{"formula": "Sn₂HfCa₃N₆", "sg": "C2/m", "xc": "DFT-PBEsol", "reciprocal of the direction-averaged inverse hole effective mass [m_e]": 0.513, "isotropic shear modulus μ (Hill approximation) [GPa]": 103.3, "Hill Young's modulus EH [GPa]": 255.1, "highest Γ-point phonon frequency of the simulation cell [cm-1]": 599.8, "mixing energy relative to CaHfN₂ and CaSnN₂ in the R3̄m structure [meV per atom]": 57.85, "Poisson's ratio (Voigt–Reuss–Hill average)": 0.235}
{"formula": "CaScBi2", "sg": "R-3m", "xc": "SevenNet-l3i5 (machine-learned potential)", "remark": "without LO-TO splitting", "top zone-centre optical mode [cm-1]": 167}
{"formula": "NiMoSrP₂", "sg": "I4̄m2", "case": "V_Ni[0] defect, supercell of 25 atoms", "xc": "MS-B86bl", "DOS within ~0.4 eV of EF [states/eV per atom]": 0.481}
{"formula": "CuGa₇Te₉", "sg": "P1", "case": "two dopants in close proximity", "xc": "DFT-PBEsol", "remark": "doubtful: the cells may differ in a second way, such as a distortion that only some of them made, so their differences needn't come from the stated change", "defect–defect interaction energy (negative if attractive) [eV]": -1.484}
{"formula": "BaCuSF", "sg": "P4/nmm", "case": "(100) surface, 8.1 Å film", "xc": "hybrid DFT (HSE06)", "theoretical electronic band gap [eV]": 2.86, "expt.": "bulk BaCuSF (P4/nmm): optical gap = 3.2 eV (at about 300 K)"}
{"formula": "SrMg4La5", "sg": "P4/mmm", "case": "Y substituting for La (8-fold site), 1 in 20", "xc": "hybrid DFT (HSE06)", "ΔE_sub [eV]": 0.06}
{"formula": "Zr3S2Se4", "case": "neutral S-on-Se antisite (site 2 of 2) in a sheet, 27-atom cell", "xc": "mBEEF", "ionization potential (IP) [eV]": 6.45}
{"formula": "PbO", "sg": "P6₃mc", "case": "2D sheet, 2L", "xc": "DFT (r2SCAN)", "remark": "doubtful", "ionization potential (IP) [eV]": 4.59}
{"formula": "Pd₂Ni₂PtZr", "sg": "Imm2", "xc": "DFT (LDA)", "heat of formation [eV/atom]": -0.48}
{"formula": "CaTl2Br4", "sg": "C2/m", "case": "(100) surface, 18.3 Å film", "xc": "hybrid DFT (HSE06)", "theoretical electronic band gap [eV]": 4.29}
{"formula": "Pd₃YBa₂Sb₄", "sg": "C222", "case": "Ag_Pd defect (4-fold site), on 1 of 9 sublattice sites", "xc": "DFT (r2SCAN)", "DOS within ~0.4 eV of EF [states/eV per atom]": 0.295}
{"formula": "InHg₂RbTe₄", "sg": "I222", "case": "Te_Hg[0] defect, supercell of 32 atoms", "xc": "DFT-PBEsol", "theoretical highest occupied to lowest unoccupied eigenvalue gap [eV]": 0.000}
{"formula": "CuLa₆Se₅", "sg": "C2/m", "xc": "DFT-PBEsol", "DOS within ~0.4 eV of EF [states/eV per atom]": 0.636}
{"formula": "NiPS (0 1 0)", "sg": "P2₁/c", "case": "d_slab = 8.2 Å", "xc": "HSE12s", "remark": "doubtful: it includes the strain energy of another functional's geometry", "surface energy [J/m²]": 0.25}
{"formula": "TaLaN₂O", "sg": "Fmm2", "xc": "hybrid DFT (HSE06)", "theoretical max. energy gap near EF [eV]": 1.837, "theoretical highest occupied to lowest unoccupied eigenvalue gap [eV]": 1.837, "expt.": "TaLaN2O (perovskite): optical gap = 2.0 eV (powder, 298 K, diffuse reflectance onset)"}
{"formula": "InTl₃Sc₄Se₈", "sg": "R3̄m", "xc": "r²SCANh+SOC", "mixing energy relative to ScInSe₂ and ScTlSe₂ in the R3̄m structure [meV per atom]": 0.374}